formula; space group; system; lab value; method; remark; result
ordered Sr0.5Ca0.5TaO3; I-42m; -; -; PBEsol; -; density of electronic states g(E) within roughly 0.2 eV on either side of the Fermi level 0.271 states/eV per atom
YSc; P-6m2; +1.2% biaxial strain parallel to (0001); -; SCAN; -; "density of electronic states g(E) within roughly 0.2 eV on either side of the Fermi level 1.915 states/eV per atom; total energy per atom referenced to zero strain 2.037 meV/atom; half-trace of the in-plane stress tensor (compression negative) 1.125 GPa"
Pt3NiGeSi3; Pm; ε = +2% along [100], all other strain components zero; -; PBE; -; density of electronic states g(E) within roughly 0.2 eV on either side of the Fermi level 0.281 states/eV per atom
Ca3VCAs2; P-6m2; -; -; r2SCAN; -; "density of electronic states g(E) within roughly 0.2 eV on either side of the Fermi level 0.506 states/eV per atom; spin polarization P close to the Fermi level 22.26 %; maximum local spin moment 1.818 Bohr magnetons"
GeS; P6_3/mmc; -; -; PBE; -; density of electronic states g(E) within roughly 0.2 eV on either side of the Fermi level 0.126 states/eV per atom
Te; C2/m; -; -; r2SCAN; doubtful: the k-mesh, or the interpolation on it, may be too coarse; "density of electronic states g(E) within roughly 0.2 eV on either side of the Fermi level 0.264 states/eV per atom; average band velocity magnitude at EF 6.524 10⁵ m/s"
Hf2SiRuN4; Pmmm; -; -; PBEsol; -; "density of electronic states g(E) within roughly 0.2 eV on either side of the Fermi level 0.454 states/eV per atom; spin polarization P close to the Fermi level -9.42 %; maximum local spin moment 0.320 Bohr magnetons"
Nb; -; -; shear modulus = 37.5 GPa (bcc, polycrystal, 298 K), Young's modulus = 105 GPa (293 K, isotropic aggregate), C11 = 246 GPa (cubic, single crystal, 298 K), C12 = 132 GPa (bcc); LDA; -; "density of electronic states g(E) within roughly 0.2 eV on either side of the Fermi level 1.447 states/eV per atom; average band velocity magnitude at EF 5.849 10⁵ m/s; Voigt–Reuss–Hill shear modulus 28.06 GPa; polycrystalline Young's modulus (Hill) 80.39 GPa; elastic stiffness coefficient c11 283.5 GPa; elastic stiffness coefficient c12 155.1 GPa"
ZrMoSi; P-62m; at p = 3 GPa; -; PBEsol; -; density of electronic states g(E) within roughly 0.2 eV on either side of the Fermi level 1.029 states/eV per atom
VWO5; I4mm; using the GeWO5 cell parameters; -; r2SCAN; -; density of electronic states g(E) within roughly 0.2 eV on either side of the Fermi level 0.303 states/eV per atom
Cd3NiO4; I4mm; using the Cd3PbO4 cell parameters; -; rVV10; doubtful; density of electronic states g(E) within roughly 0.2 eV on either side of the Fermi level 0.389 states/eV per atom
Mn2PdPtNi4; Pmm2; -; -; r2SCAN; -; "density of electronic states g(E) within roughly 0.2 eV on either side of the Fermi level 0.531 states/eV per atom; spin polarization P close to the Fermi level -25.76 %; maximum local spin moment 3.844 Bohr magnetons"
PdFe; P-3m1; -; PdFe (P4/mmm): ordered moment = 3.01 μB (powder, for Fe, neutron diffraction at room temperature); PBEsol; -; "density of electronic states g(E) within roughly 0.2 eV on either side of the Fermi level 1.025 states/eV per atom; average band velocity magnitude at EF 2.943 10⁵ m/s; spin polarization P close to the Fermi level -67.94 %; maximum local spin moment 2.796 Bohr magnetons"
MnFe2; P-3m1; +1.5% biaxial strain parallel to (0001); -; PBE; -; "density of electronic states g(E) within roughly 0.2 eV on either side of the Fermi level 1.223 states/eV per atom; average band velocity magnitude at EF 2.762 10⁵ m/s; spin polarization P close to the Fermi level 52.08 %; maximum local spin moment 2.132 Bohr magnetons; half-trace of the in-plane stress tensor (compression negative) 6.397 GPa"
ordered Ta0.5Nb0.5STe; P-6m2; biaxially strained by +3% in the (0001) plane, cell otherwise fixed; -; r2SCAN+rVV10; -; density of electronic states g(E) within roughly 0.2 eV on either side of the Fermi level 0.854 states/eV per atom
LiMg7; P-6m2; -; -; PBEsol; -; density of electronic states g(E) within roughly 0.2 eV on either side of the Fermi level 0.368 states/eV per atom
Cu2NF; P-4m2; -2.4% biaxial strain in the (001) plane; -; PBEsol+D3; -; "density of electronic states g(E) within roughly 0.2 eV on either side of the Fermi level 0.324 states/eV per atom; average band velocity magnitude at EF 3.471 10⁵ m/s"
TaWCrC; P-3m1; -2.4% strain applied along the [0001] axis; -; LDA; -; "density of electronic states g(E) within roughly 0.2 eV on either side of the Fermi level 0.764 states/eV per atom; total energy per atom referenced to zero strain 8.471 meV/atom; σ (uniaxial, tension positive) -8.460 GPa"
NaCl-type InTe; -; -1% biaxial strain parallel to (001); -; revPBE; -; density of electronic states g(E) within roughly 0.2 eV on either side of the Fermi level 0.423 states/eV per atom
nickeline (NiAs); P6_3/mmc; -; -; PW91; -; density of electronic states g(E) within roughly 0.2 eV on either side of the Fermi level 0.623 states/eV per atom
TiHfCN; R3m; +3% strain applied along the [0001] axis; -; AM05; -; "density of electronic states g(E) within roughly 0.2 eV on either side of the Fermi level 0.305 states/eV per atom; average band velocity magnitude at EF 6.626 10⁵ m/s"
NbSnSe4; -; freestanding sheet, using the NbSnS4 cell parameters; -; PBEsol; -; density of electronic states g(E) within roughly 0.2 eV on either side of the Fermi level 0.412 states/eV per atom
ordered Rb0.5Li0.5Au; P4/mmm; at p = 4 GPa; -; PBEsol; -; density of electronic states g(E) within roughly 0.2 eV on either side of the Fermi level 0.225 states/eV per atom
NiAs-type AlP; P63/mmc; -0.5% biaxial strain in the (0001) plane; -; PBEsol; -; "density of electronic states g(E) within roughly 0.2 eV on either side of the Fermi level 0.175 states/eV per atom; average band velocity magnitude at EF 5.691 10⁵ m/s; total energy per atom referenced to zero strain 0.590 meV/atom; half-trace of the in-plane stress tensor (compression negative) -1.237 GPa"
Nb2CN; Pmmn; -2% strain applied along the [001] axis; -; PW91; -; density of electronic states g(E) within roughly 0.2 eV on either side of the Fermi level 0.413 states/eV per atom
ReMoO6; P4/mmm; biaxially strained by +2% in the (001) plane, cell otherwise fixed; -; PBEsol; -; "density of electronic states g(E) within roughly 0.2 eV on either side of the Fermi level 0.166 states/eV per atom; total energy per atom referenced to zero strain 20.43 meV/atom; half-trace of the in-plane stress tensor (compression negative) 11.91 GPa"
RuCoAl2; P2_1; -; -; revPBE; -; density of electronic states g(E) within roughly 0.2 eV on either side of the Fermi level 0.745 states/eV per atom
cubic Laves phase LaAl2; Fd-3m; -; -; PBEsol; -; density of electronic states g(E) within roughly 0.2 eV on either side of the Fermi level 0.645 states/eV per atom
SbTaAs2Br2; P3m1; at p = 4 GPa; -; PBE+D3(BJ); -; density of electronic states g(E) within roughly 0.2 eV on either side of the Fermi level 0.751 states/eV per atom
La6AgIn; P-6m2; -; -; PBE+U; -; density of electronic states g(E) within roughly 0.2 eV on either side of the Fermi level 1.223 states/eV per atom
Cd3CTe; Pmmm; at p = 1 GPa; -; revTPSS; -; density of electronic states g(E) within roughly 0.2 eV on either side of the Fermi level 0.229 states/eV per atom
AsGaB2N4; Pm; -; -; LDA; -; density of electronic states g(E) within roughly 0.2 eV on either side of the Fermi level 0.031 states/eV per atom